Calculated properties

With GGA-PBEsol, we obtain for a nanosheet of ScTeCl (uniaxially strained in-plane by +3.6%, normal to a shortest lattice vector) (remark: without LO-TO splitting) a highest Γ-point phonon frequency of 454 1/cm.
Calculations on PbHfO2S (P4/mmm) with SevenNet-l3i5 (machine-learned potential) yield a V/N of 17.6 A^3/atom.
With GGA-PBEsol, we obtain for NiSi (Pmmn) (at 4 GPa) (remark: without LO-TO splitting) a highest Γ-point phonon frequency of 439 1/cm. In experiments on NiSi (Pnma), the highest zone-centre phonon is 398 cm⁻¹ (film, Raman scattering at room temperature).
Calculations on GeSi2N4 (Pm) (P = 10 GPa) with GFN1-xTB (tight binding) yield a V/N of 11.1 A^3/atom.
Calculations on Zr2SnSiO8 (I-4m2) (-1% biaxial strain in the (001) plane) with rigid-ion Morse (force field) yield a V/N of 12.0 A^3/atom.
Calculations on GaB3N2P2 (Pmm2) with LDA+SOC yield a theoretical smallest direct gap of 1.373 eV.
Calculations on GaAl2InO6 (R3) (+1.5% shear strain between [1-100] and [0001]) with HSE06@PBE yield a theoretical E_gap of 4.93 eV.
With GLLB-SC, we obtain for 3C-SiC (F-43m) (+2.4% uniaxial strain along [001], other dimensions held) a directional harmonic mean hole mass ⟨1/m_h*⟩⁻¹ of 0.517 m_e. As measured, unstrained SiC (3C, F-43m) has a hole mass of 0.45 m_e.
With MACE-MPA-0 (machine-learned potential), we obtain for ScInGa2O6 (R3) (-0.75% biaxial strain parallel to (0001)) a V/N of 11.2 A^3/atom.
Calculations on WMoN2 (P-3m1) with AM05 (remark: doubtful: the cells may differ in a second way, such as a distortion that only some of them made, so their differences needn't come from the stated change) yield an electronic DOS in a window of about ±0.4 eV centered on the Fermi energy of 0.463 states/eV per atom.
Calculations on HfZr2TiSe8 (Amm2) with vdW-DF yield an electron effective mass of 4.63 m_e.
With optB86b-vdW, we obtain for NaVSe2 (R-3m) a total density of states (TDOS) at E_F of 1.568 states/eV per atom, a mean Fermi speed of 0.983 10⁵ m/s, a spin polarization near E_F of 100 % and a highest spin moment of any atom of 1.923 Bohr magnetons.
Calculations on YGaN2 (R-3m) with GGA-PBEsol yield a theoretical smallest direct gap of 1.912 eV.
With DFT-LDA, we obtain for TiNi (P4/nmm) a V/N of 12.7 A^3/atom. In the lab, TiNi (P21/m) shows a volume of 13.70 Å³/atom (diffraction).
With r²SCAN, we obtain for In3AlGa2As6 (P31m) a compression modulus of 64 GPa.
With GGA-PBE, we obtain for cubic SrRuO3 (P = 6 GPa) (remark: not the ground state) a V/N of 12.1 A^3/atom. When SrRuO3 (Pnma) at ambient pressure is measured, the volume is 12.08 Å³/atom (diffraction).
With r²SCAN, we obtain for TiO2-II (-1% axial strain in the [010] direction) a V/N of 10.2 A^3/atom. Measurements on unstrained TiO2 (P42/mnm) find a volume of 10.39 Å³/atom (300 K, diffraction).
Calculations on W3Mo2 (Fmmm) (+2% biaxial strain in the (001) plane, other dimensions held) with revTPSS yield a theoretical E_gap of 0.00 eV.
Calculations on TiTaRu2 (P4/mmm) (-1% biaxial strain parallel to (001)) with GGA-PBE yield a mean Fermi speed of 3.496 10⁵ m/s.
With GGA-PBE, we obtain for BaTiO3 (Amm2) an ε_∞ (isotropic average) of 5.561 and a long-wavelength refractive index n_∞ averaged over polarisation directions of 2.358. Experiment gives it a refractive index of 2.395 (orthorhombic, at 589 nm, least principal value). Experiment gives BaTiO3 (P4mm) an electronic permittivity of 5.8 (from n squared).
With GGA-PBE, we obtain for Li3PS2Se2 (Fmm2) (-1.5% axial strain in the [001] direction) a directional harmonic mean hole mass ⟨1/m_h*⟩⁻¹ of 1.332 m_e, a total energy per atom referenced to zero strain of 0.129 meV atom⁻¹ and a uniaxial tensile stress (negative in compression) of -0.108 GPa.
With GGA-PBEsol, we obtain for ScInN2 (Pmm2) (+1.5% biaxial strain parallel to (001)) a V/N of 12.2 A^3/atom.
With GGA-PBEsol, we obtain for a sheet of SnSSe (+2% biaxial strain in its plane) a mean distance to the closest neighbouring atom of 2.644 Å, a thickness excluding van der Waals radii of 3.008 Å, a minimum first-shell distance around Se of 2.701 Å and a first-shell Se bond distance (max.) of 2.701 Å.
With SevenNet-0 (machine-learned potential), we obtain for MoAs (I41md) a V/N of 16.4 A^3/atom.